compound & space group & system & functional & remark & result & lab value \\
\hline
YCuTe2 & P3m1 & - & r²SCAN+rVV10 & - & net magnetic moment μ 0.00 μ_B/atom & - \\
PaHf$_2$O$_2$N$_3$ & Cmcm, no. 63 & (110) surface plane & r2SCAN & - & specific surface energy 1.13 J/m² & - \\
Lu2SnO & Cmcm & (150) surface & r2SCAN & - & specific surface energy 1.04 J/m² & - \\
Ta$_3$BC$_2$ & Cmcm, no. 63 & (010) surface plane & r2SCAN & - & work function Φ 3.13 eV & - \\
scandium zirconium nitride Sc$_3$ZrN & R-3m, no. 166 & - & r2SCAN & - & crystal density 4.17 g/cc; formation energy ΔE$_{cp}$ relative to the most competing phases 24 meV per atom; E$_{coh}$ per atom 5.37 eV/atom; density of states at the Fermi energy 0.54 per eV per atom & - \\
ZnIn$_2$GeN$_4$ & Pc, no. 7 & - & r2SCAN & - & average volume per atom 13.3 Å^3/atom & - \\
magnesium scandium gallium oxide MgScGaO$_4$ & P2/m, no. 10 & - & HSE06 & - & calculated minimum direct band gap 4.95 eV & - \\
Ga$_2$SbP & I-42d, no. 122 & - & r2SCAN & - & ΔH$_f$ -0.34 eV/atom & - \\
BaBe4SnO7 & P63mc & - & r²SCAN+rVV10 & - & crystal density 5.48 g/cc; formation energy ΔE$_{cp}$ relative to the most competing phases -8 meV per atom; E$_{coh}$ per atom 6.02 eV/atom & - \\
Ni-Cu-Ga-Al compound Ni$_{16}$CuGa$_7$Al$_8$ & Cmm2, no. 35 & - & r2SCAN & - & ΔH$_f$ -0.51 eV/atom & - \\
Gd7Cu16TaO32 & C2 & - & HSE06 & the magnetic order is undecided & net magnetic moment μ 1.05 μ_B/atom & - \\
scandium molybdenum nitride Sc$_3$Mo$_8$N$_{16}$ & P6$_3$/mmc, no. 194 & - & r2SCAN & - & crystal density 6.83 g/cc; formation energy ΔE$_{cp}$ relative to the most competing phases 81 meV per atom; E$_{coh}$ per atom 5.84 eV/atom; density of states at the Fermi energy 0.34 per eV per atom & - \\
alpha-stannous sulfide & - & - & r2SCAN & - & bulk elastic modulus 26 GPa & bulk modulus = 36.6 GPa (synchrotron powder XRD under pressure) \\
α-Al$_4$SiC$_4$ & - & - & HSE06 & - & calculated band gap E$_g$ 1.07 eV & band gap = 2.5 eV (hexagonal wurtzite-type Al4SiC4, phase modulated spectroscopic ellipsometry) \\
SrYMgTaO6 & P-1 & - & r2SCAN & - & crystal density 6.49 g/cc; formation energy ΔE$_{cp}$ relative to the most competing phases 31 meV per atom; E$_{coh}$ per atom 6.65 eV/atom & - \\
Na-La-Lu compound NaLa$_2$Lu$_3$ & P-3m1, no. 164 & - & r2SCAN & - & average volume per atom 33.0 Å^3/atom & - \\
SnGe$_{25}$Si$_{14}$ & P-4, no. 81 & (120) surface plane & r2SCAN & - & specific surface energy 1.35 J/m² & - \\
CuSc$_{23}$Se$_{24}$S$_{24}$ & P1, no. 1 & - & r2SCAN & - & crystal density 4.03 g/cc; E$_{coh}$ per atom 4.79 eV/atom & - \\
lithium vanadium oxide Li$_2$VO$_3$ & C2/m, no. 12 & - & r²SCAN+U & - & ΔH$_f$ -2.46 eV/atom & - \\
lithium manganese arsenide LiMn$_2$As & P-4m2, no. 115 & - & r2SCAN & - & average volume per atom 14.9 Å^3/atom & - \\
TiVO$_4$(OH) & P-1, no. 2 & - & r²SCAN+U+rVV10 & - & crystal density 4.00 g/cc; formation energy ΔE$_{cp}$ relative to the most competing phases 37 meV per atom & - \\
lanthanum iridium antimonide La$_3$IrSb$_5$ & P6$_3$/mcm, no. 193 & - & r²SCAN+rVV10 & the magnetic order is undecided & net magnetic moment μ 0.05 μ_B/atom & - \\
SrTa$_2$O$_6$ (strontium metatantalate) & Pnma, no. 62 & (201) surface plane, against: InP & r2SCAN & - & ionization potential (semilocal DFT) 6.48 eV; semilocal EA 2.65 eV & - \\
Tl$_2$GeO$_3$ & C2/c, no. 15 & - & HSEsol & - & calculated band gap E$_g$ 2.38 eV & - \\